- Tl3AsSe3 (R3m): PBE average volume per atom 31.4 Å^3/atom [lab value: volume = 28.50 Å³/atom (diffraction)]